| crystal | symmetry | case | theory | remark | result | lab value |
|---|---|---|---|---|---|---|
| hexagonal Li$_{2}$MgPb | P6$_{3}$/mmc, #194 | +1.2% biaxial strain parallel to (10$\bar{1}$0) | PBEsol | - | energy relative to the unstrained cell 1.039 meV/atom; mean in-plane stress, positive in tension 0.691 GPa | - |
| rhombohedral RuMoN$_{2}$ | R$\bar{3}$m, #166 | - | PBE | - | lowest optical phonon at the zone centre (negative if imaginary) -189.1 cm⁻¹ | - |
| hexagonal lanthanum oxide | P$\bar{3}$m1, #164 | - | PW91 | - | volume 16.7 Å³ per atom | La2O3 (Ia-3): volume = 18.62 Å³/atom (diffraction) |
| trigonal ordered WS$_{1.5}$Te$_{0.5}$ | P3m1, #156 | - | revPBE | doubtful: it includes the strain energy of another functional's geometry | formation energy -0.48 eV per atom | - |
| Sr2ScTaO6 | Pmm2 | - | MACE-MPA-0 (machine-learned potential) | - | volume 13.8 Å³ per atom | - |
| B3 aluminum arsenide | - | - | PW91 | - | volume 23.9 Å³ per atom | volume = 22.67 Å³/atom (diffraction) |
| cubic sodium iodide | Fm$\bar{3}$m, #225 | (111) plane strained biaxially by +1%, remaining dimensions unchanged | PBE | - | theoretical band gap 3.45 eV | unstrained NaI (Fm-3m): band gap = 5.9 eV |
| SnCdSe$_{2}$ | - | two-dimensional (2D) nanosheet | PBE | doubtful | ionization potential 5.50 eV | - |
| orthorhombic ordered Mg$_{0.4}$Zn$_{0.6}$O | Imm2, #44 | -2.25% biaxial strain parallel to (001) | rigid-ion Morse (force field) | - | energy relative to the unstrained cell 3.053 meV/atom; mean in-plane stress, positive in tension -1.945 GPa | - |
| trigonal ordered AlTe$_{0.25}$Se$_{0.5}$S$_{0.25}$ | P3m1, #156 | -1.6% [1$\bar{1}$00] uniaxial strain | SevenNet-l3i5+D3(BJ) (machine-learned potential) | - | energy relative to the unstrained cell 1.226 meV/atom; uniaxial stress, positive in tension -0.950 GPa | - |
| rhombohedral aluminum telluride | R3, #146 | - | LAK | - | theoretical smallest direct gap 1.214 eV | Al2Te3 (hexagonal, P63mc): band gap = 2.3 eV |
| orthorhombic MnHfO$_{2}$Br$_{2}$ | Cmm2, #35 | - | r2SCAN+rVV10 | - | net magnetic moment 0.00 μB per atom | - |